Calculated properties

As measured, Zr2Co (I4/mcm) has a formation enthalpy of -79.19 kJ/mol, or -0.2736 eV/atom (298 K, direct synthesis calorimetry). Within DFT-LDA, tetragonal Zr2Co (I4/mcm) is found to have a heat of formation of -0.29 eV per atom.
Pt7Cu (Fm-3m) was studied in r2SCAN meta-GGA, where its lowest ω_opt(Γ) (< 0 if imaginary) equals 85.97 cm⁻¹.
hexagonal MgTi5 (P-6m2) (under 10 GPa pressure) was studied in optB88-vdW, where its N(E) within ~0.2 eV of EF equals 1.002 states/eV per atom.
tetragonal Rb2TeF4Br2 (I4/mmm) was studied in SCAN0, where its calculated E_gap equals 3.90 eV.
Within DFT (PBEsol), rhombohedral MgBi2ZrO6 (R-3) is found to have a heat of formation of -2.16 eV per atom.
RuNiCu4 (P4/mmm) was studied in HSEsol+SOC, where its cell volume per atom equals 11.5 Å3/atom.
Measurements on LaAs2 (Cc) find a volume of 24.90 Å³/atom (295 K, diffraction). Within MACE-MPA-0 (machine-learned potential), LaAs2 (P21/m) is found to have a cell volume per atom of 24.5 Å3/atom.
Within optB88-vdW, CdBi4Sb4Se (R3m) is found to have a N(E) within ~0.2 eV of EF of 0.128 states/eV per atom.
Within DFT-LDA, B2Al4P5As (P3m1) is found to have a cell volume per atom of 17.5 Å3/atom.
tetragonal ordered Ga0.5Al0.5P0.5Sb0.5 (P-4m2) was studied in DFT-LDA, where its hole conductivity effective mass (directional harmonic mean) equals 0.142 mₑ.
LaPdIn2Si (Imm2) was studied in DFT (PBEsol), where its isotropic aggregate VP equals 4.255 km s⁻¹, its transverse wave speed cT in a polycrystalline solid equals 2.258 km s⁻¹ and its θD^el equals 270.1 K.
Within rVV10, rhombohedral Mg2Be3S2Se3 (R3m) is found to have a hole conductivity effective mass (directional harmonic mean) of 0.634 mₑ.